{"compound": "HfS2", "space_group": "Fd-3m", "method": "PET-MAD-S 1.6 (machine-learned potential)", "Hill-averaged shear modulus GH [GPa]": 30.71, "Young's modulus E in the Hill approximation [GPa]": 75.77, "elastic modulus C11 [GPa]": 76.94, "elastic modulus C12 [GPa]": 32.68, "elastic modulus C44 [GPa]": 38.24, "ν (Hill average)": 0.234}
{"compound": "monoclinic Fe3Co2Pd5", "space_group": "C2/m", "method": "EAM (force field)", "Hill-averaged shear modulus GH [GPa]": 57.94, "Young's modulus E in the Hill approximation [GPa]": 157.3, "ν (Hill average)": 0.357, "polycrystalline P-wave velocity [km/s]": 5.050, "speed of sound (shear waves, polycrystal) [km/s]": 2.379, "Debye temperature from elastic constants [K]": 336.8}
{"compound": "trigonal Hg3SeTe2", "space_group": "P3m1", "method": "Stillinger-Weber (force field)", "Hill-averaged shear modulus GH [GPa]": 15.52, "Young's modulus E in the Hill approximation [GPa]": 41.76, "elastic modulus C11 [GPa]": 67.94, "elastic modulus C12 [GPa]": 35.08, "elastic modulus C13 [GPa]": 32.35, "elastic modulus C33 [GPa]": 70.15}
{"compound": "STiO4", "space_group": "Cmmm", "method": "PET-MAD-S 1.6 (machine-learned potential)", "Hill-averaged shear modulus GH [GPa]": 82.53, "Young's modulus E in the Hill approximation [GPa]": 213.5, "ν (Hill average)": 0.293, "polycrystalline P-wave velocity [km/s]": 8.426, "speed of sound (shear waves, polycrystal) [km/s]": 4.556, "Debye temperature from elastic constants [K]": 702.2}
{"compound": "HfZrN", "space_group": "Pmn21", "method": "PET-OMAD-S (machine-learned potential)", "Hill-averaged shear modulus GH [GPa]": 98.28, "Young's modulus E in the Hill approximation [GPa]": 246.8}
{"compound": "tetragonal RuNi3Si8", "space_group": "P4/mmm", "method": "MACE-MPA-0 (machine-learned potential)", "Hill-averaged shear modulus GH [GPa]": 40.77, "Young's modulus E in the Hill approximation [GPa]": 113.1, "elastic modulus C11 [GPa]": 216.7, "elastic modulus C12 [GPa]": 126.0, "elastic modulus C13 [GPa]": 154.1, "elastic modulus C33 [GPa]": 207.2}
{"compound": "orthorhombic Pt7FeNi8", "space_group": "Fmmm", "method": "MACE-MPA-0 (machine-learned potential)", "Hill-averaged shear modulus GH [GPa]": 86.33, "Young's modulus E in the Hill approximation [GPa]": 229.3, "ν (Hill average)": 0.328, "polycrystalline P-wave velocity [km/s]": 4.766, "speed of sound (shear waves, polycrystal) [km/s]": 2.411, "Debye temperature from elastic constants [K]": 340.4}
{"compound": "monoclinic Y4SbO4Cl", "space_group": "P2/m", "method": "MACE-MPA-0 (machine-learned potential)", "Hill-averaged shear modulus GH [GPa]": 34.59, "Young's modulus E in the Hill approximation [GPa]": 89.56, "ν (Hill average)": 0.295, "polycrystalline P-wave velocity [km/s]": 4.814, "speed of sound (shear waves, polycrystal) [km/s]": 2.597, "Debye temperature from elastic constants [K]": 325.3}
{"compound": "GaN (gallium nitride)", "method": "r2SCAN", "Hill-averaged shear modulus GH [GPa]": 114.3, "Young's modulus E in the Hill approximation [GPa]": 287.4, "elastic modulus C11 [GPa]": 363.1, "elastic modulus C12 [GPa]": 132.8, "elastic modulus C13 [GPa]": 95.05, "measured": "shear modulus 118 GPa, Young's modulus 308 GPa (single crystal), C11 390 GPa (wurtzite), C12 145 GPa (wurtzite), C13 106 GPa (single crystal, 300 K)"}
{"compound": "cubic VFeSb", "method": "PBEsol", "Hill-averaged shear modulus GH [GPa]": 64.14, "Young's modulus E in the Hill approximation [GPa]": 171.8, "elastic modulus C11 [GPa]": 310.4, "elastic modulus C12 [GPa]": 112.7, "elastic modulus C44 [GPa]": 47.68}
{"compound": "tetragonal In6P5As", "space_group": "P-4m2", "method": "SevenNet-0 (machine-learned potential)", "Hill-averaged shear modulus GH [GPa]": 27.97, "Young's modulus E in the Hill approximation [GPa]": 71.94, "elastic modulus C11 [GPa]": 97.85, "elastic modulus C12 [GPa]": 33.13, "elastic modulus C13 [GPa]": 39.12, "elastic modulus C33 [GPa]": 85.59}
{"compound": "tetragonal Ga2AlP3", "space_group": "I-4m2", "method": "PBEsol", "Hill-averaged shear modulus GH [GPa]": 50.57, "Young's modulus E in the Hill approximation [GPa]": 126.7, "elastic modulus C11 [GPa]": 162.5, "elastic modulus C12 [GPa]": 32.18, "elastic modulus C13 [GPa]": 62.18}
{"compound": "tetragonal Sr2ZrSnO6", "space_group": "P4/mmm", "method": "PBE", "Hill-averaged shear modulus GH [GPa]": 88.22, "Young's modulus E in the Hill approximation [GPa]": 220.7, "elastic modulus C11 [GPa]": 291.3, "elastic modulus C12 [GPa]": 73.40, "elastic modulus C13 [GPa]": 75.70}
{"compound": "2H delafossite copper indium oxide", "method": "PET-MAD-S 1.6 (machine-learned potential)", "Hill-averaged shear modulus GH [GPa]": 36.75, "Young's modulus E in the Hill approximation [GPa]": 101.0, "elastic modulus C11 [GPa]": 177.2, "elastic modulus C12 [GPa]": 77.41, "elastic modulus C13 [GPa]": 109.3, "elastic modulus C33 [GPa]": 332.3}
{"compound": "monoclinic Ga2AlSbAs2", "space_group": "Cm", "method": "PET-OMat-S (machine-learned potential)", "Hill-averaged shear modulus GH [GPa]": 35.12, "Young's modulus E in the Hill approximation [GPa]": 87.04, "ν (Hill average)": 0.239, "empirically estimated Vickers hardness [GPa]": 5.303, "polycrystalline P-wave velocity [km/s]": 4.659, "speed of sound (shear waves, polycrystal) [km/s]": 2.728}
{"compound": "monoclinic HfTi2SnS8", "space_group": "C2/m", "method": "PET-OMAD-S (machine-learned potential)", "Hill-averaged shear modulus GH [GPa]": 27.78, "Young's modulus E in the Hill approximation [GPa]": 68.85}
{"compound": "AlSb (aluminum antimonide)", "system": "at the lattice parameters of GaSb", "method": "PBEsol", "Hill-averaged shear modulus GH [GPa]": 29.14, "Young's modulus E in the Hill approximation [GPa]": 75.09, "elastic modulus C11 [GPa]": 85.75, "elastic modulus C12 [GPa]": 45.84, "elastic modulus C44 [GPa]": 37.55, "measured": "unstrained AlSb (F-43m): Young's modulus 83 GPa (polycrystal, 298 K); unstrained AlSb (cubic, F-43m): C12 43.4 GPa; unstrained AlSb (sphalerite, F-43m): C11 89.39 GPa (300 K, ultrasonic wave propagation), C44 41.55 GPa (300 K, ultrasonic wave propagation); unstrained AlSb (zincblende, F-43m): shear modulus 31.1 GPa (isotropic polycrystal average)"}
{"compound": "ZrTi3Si4", "space_group": "Pm", "method": "PET-OMat-S (machine-learned potential)", "Hill-averaged shear modulus GH [GPa]": 89.36, "Young's modulus E in the Hill approximation [GPa]": 221.6}
{"compound": "trigonal HfZrSnS6", "space_group": "P3m1", "method": "SevenNet-0 (machine-learned potential)", "Hill-averaged shear modulus GH [GPa]": 21.72, "Young's modulus E in the Hill approximation [GPa]": 60.24, "elastic modulus C11 [GPa]": 112.1, "elastic modulus C12 [GPa]": 70.85, "elastic modulus C13 [GPa]": 79.64, "elastic modulus C33 [GPa]": 116.6}
{"compound": "orthorhombic BeZnSeTe", "space_group": "Pmm2", "method": "PBE+D3(BJ)", "Hill-averaged shear modulus GH [GPa]": 18.16, "Young's modulus E in the Hill approximation [GPa]": 44.51}
{"compound": "cubic CaB6 (calcium hexaboride)", "space_group": "Pm-3m", "system": "at the lattice parameters of YB6", "method": "r2SCAN", "Hill-averaged shear modulus GH [GPa]": 96.75, "Young's modulus E in the Hill approximation [GPa]": 245.0, "elastic modulus C11 [GPa]": 491.8, "elastic modulus C12 [GPa]": 16.08, "elastic modulus C44 [GPa]": 47.49, "measured": "unstrained CaB6 (Pm-3m): Young's modulus 451 GPa (298 K)"}
{"compound": "orthorhombic W3VGeSi7", "space_group": "Imm2", "method": "SevenNet-0 (machine-learned potential)", "Hill-averaged shear modulus GH [GPa]": 62.20, "Young's modulus E in the Hill approximation [GPa]": 169.1}
{"compound": "monoclinic Co3Pt2Ni3", "space_group": "Pm", "method": "EAM (force field)", "Hill-averaged shear modulus GH [GPa]": 58.76, "Young's modulus E in the Hill approximation [GPa]": 159.1}
{"compound": "rhombohedral Ta5AlSiC3", "space_group": "R3m", "method": "SevenNet-l3i5 (machine-learned potential)", "Hill-averaged shear modulus GH [GPa]": 81.74, "Young's modulus E in the Hill approximation [GPa]": 215.4, "elastic modulus C11 [GPa]": 285.9, "elastic modulus C12 [GPa]": 131.4, "elastic modulus C13 [GPa]": 162.1, "elastic modulus C33 [GPa]": 295.8}
{"compound": "InAlO3", "space_group": "Cm", "method": "MACE-MPA-0 (machine-learned potential)", "Hill-averaged shear modulus GH [GPa]": 39.18, "Young's modulus E in the Hill approximation [GPa]": 102.5, "ν (Hill average)": 0.308, "polycrystalline P-wave velocity [km/s]": 5.138, "speed of sound (shear waves, polycrystal) [km/s]": 2.707, "Debye temperature from elastic constants [K]": 395.9}
{"compound": "cubic K2SbNbO6", "space_group": "Fm-3m", "method": "PBEsol", "Hill-averaged shear modulus GH [GPa]": 120.0, "Young's modulus E in the Hill approximation [GPa]": 294.3, "elastic modulus C11 [GPa]": 395.5, "elastic modulus C12 [GPa]": 70.92, "elastic modulus C44 [GPa]": 97.90, "ν (Hill average)": 0.226}
{"compound": "rhombohedral SrSm", "space_group": "R-3m", "method": "MACE-MPA-0 (machine-learned potential)", "Hill-averaged shear modulus GH [GPa]": 9.81, "Young's modulus E in the Hill approximation [GPa]": 25.43, "elastic modulus C11 [GPa]": 45.02, "elastic modulus C12 [GPa]": 12.75, "elastic modulus C13 [GPa]": 5.97, "elastic modulus C33 [GPa]": 47.57}
{"compound": "rhombohedral Mg2PI", "space_group": "R3m", "system": "at the lattice parameters of Mg2PBr", "method": "SevenNet-l3i5+D3(BJ) (machine-learned potential)", "Hill-averaged shear modulus GH [GPa]": 10.09, "Young's modulus E in the Hill approximation [GPa]": 28.28, "elastic modulus C11 [GPa]": 82.45, "elastic modulus C12 [GPa]": 62.63, "elastic modulus C13 [GPa]": 23.55, "elastic modulus C33 [GPa]": 64.23}
{"compound": "monoclinic Mg4HfSiO8", "space_group": "C2/m", "method": "PBE", "Hill-averaged shear modulus GH [GPa]": 76.18, "Young's modulus E in the Hill approximation [GPa]": 194.6, "ν (Hill average)": 0.278, "polycrystalline P-wave velocity [km/s]": 7.274, "speed of sound (shear waves, polycrystal) [km/s]": 4.037, "Debye temperature from elastic constants [K]": 602.7}
{"compound": "In2AlP2As", "space_group": "P3m1", "method": "MACE-MPA-0+D3(BJ) (machine-learned potential)", "Hill-averaged shear modulus GH [GPa]": 29.77, "Young's modulus E in the Hill approximation [GPa]": 78.82, "elastic modulus C11 [GPa]": 124.9, "elastic modulus C12 [GPa]": 54.80, "elastic modulus C13 [GPa]": 44.00, "elastic modulus C33 [GPa]": 135.2}
{"compound": "rhombohedral Ta4NbC5", "space_group": "R-3m", "method": "PET-OMat-S (machine-learned potential)", "Hill-averaged shear modulus GH [GPa]": 174.8, "Young's modulus E in the Hill approximation [GPa]": 441.6, "elastic modulus C11 [GPa]": 531.1, "elastic modulus C12 [GPa]": 181.4, "elastic modulus C13 [GPa]": 218.9, "elastic modulus C33 [GPa]": 493.1}
{"compound": "LiFeSb", "space_group": "P4/nmm", "method": "SevenNet-0 (machine-learned potential)", "Hill-averaged shear modulus GH [GPa]": 23.05, "Young's modulus E in the Hill approximation [GPa]": 61.92, "elastic modulus C11 [GPa]": 98.35, "elastic modulus C12 [GPa]": 53.16, "elastic modulus C13 [GPa]": 44.03, "elastic modulus C33 [GPa]": 112.7}